Simulation summary

| Crystal | Symmetry | System | Method | Remark | Highest Γ-point phonon frequency [1/cm] | observed |
|---|---|---|---|---|---|---|
| rhombohedral InGa4Al3N8 (indium gallium aluminum nitride) | R3m | - | DFT (PBEsol) | without LO-TO splitting | 800 | - |
| monoclinic B4N3P | Cm | - | GFN1-xTB (tight binding) | without LO-TO splitting | 1042 | - |
| trigonal Ba2LaS3 (barium lanthanum sulfide) | P-3m1 | - | DFT (r2SCAN) | without LO-TO splitting | 234 | - |
| tetragonal Nb-V-Au compound NbV2Au3 | P4/mmm | - | MACE-MPA-0 (machine-learned potential) | without LO-TO splitting | 205 | - |
| trigonal Sc6O (scandium oxide) | P-31m | - | DFT (PBEsol) | without LO-TO splitting | 376 | - |
| LaYCuZn | F-43m | on the lattice of LaYAgZn | DFT (PBEsol) | without LO-TO splitting | 123 | - |
| monoclinic Ti-Cd-In compound Ti10CdIn | C2/m | - | DFT (r2SCAN) | without LO-TO splitting | 263 | - |
| hcp Ni | P63/mmc | +1.5% shear strain between [1-100] and [11-20] | CHGNet 0.3.0 (machine-learned potential) | without LO-TO splitting | 290 | - |
| monoclinic ZnN6 (zinc nitride) | P21/c | under biaxial strain of +2% in the (001) plane | r²SCAN+D3(BJ) | without LO-TO splitting | 2272 | - |
| tetragonal CdCN2 | I-42d | - | PET-OMat-S (machine-learned potential) | without LO-TO splitting | 2058 | - |
| tetragonal ordered In0.4Al0.6N | I-4m2 | - | PET-OMat-S+D3(BJ) (machine-learned potential) | without LO-TO splitting | 744 | - |
| B8 BaO | - | (10-10) plane strained biaxially by +2%, remaining dimensions unchanged | DFT (PBEsol) | without LO-TO splitting | 407 | unstrained BaO (Fm-3m): highest zone-centre phonon = 146 cm⁻¹ (infrared TO mode) |
| orthorhombic In3PAsSb | Imm2 | - | PET-MAD-S 1.6 (machine-learned potential) | without LO-TO splitting | 288 | - |
| monoclinic ordered Ge0.5Si1.5C3 | Cm | under 5 GPa pressure | PET-OMAD-S (machine-learned potential) | without LO-TO splitting | 1058 | - |
| tetragonal Au-Ag-Zn compound Au2AgZn | P4/mmm | - | WC | without LO-TO splitting | 196 | - |
| monoclinic AlGa3SbAs3 | Pm | - | PET-OMat-S (machine-learned potential) | without LO-TO splitting | 321 | - |
| rhombohedral ZnSnN2 (zinc tin nitride) | R3m | - | DFT (r2SCAN) | without LO-TO splitting | 642 | - |
| tetragonal Ta-Au-Pt-Pd compound TaAuPtPd | I-4m2 | - | SevenNet-0 (machine-learned potential) | without LO-TO splitting | 166 | - |
| cubic Mg-Zr-Ir-Co compound MgZrIrCo | F-43m | under biaxial strain of +3% in the (110) plane | MACE-MPA-0 (machine-learned potential) | without LO-TO splitting | 304 | - |
| trigonal ordered PbSi0.25Ge0.75 | P3m1 | - | DFT (PBEsol) | without LO-TO splitting | 322 | - |
| PbCdSn2Sb4 | I-4 | +0.8% biaxial strain in the (001) plane | DFT (r2SCAN) | without LO-TO splitting | 169 | - |
| tetragonal Al-Nb-W compound AlNb2W3 | P4/mmm | - | DFT (PBEsol) | without LO-TO splitting | 343 | - |
| CuRh2Al | Fm-3m | - | DFT (LDA) | without LO-TO splitting | 314 | - |
| tetragonal Hf-Pd-Ag compound Hf2Pd3Ag | P4mm | under uniaxial strain of -0.5% in the [001] direction | PET-OMat-S (machine-learned potential) | without LO-TO splitting | 180 | - |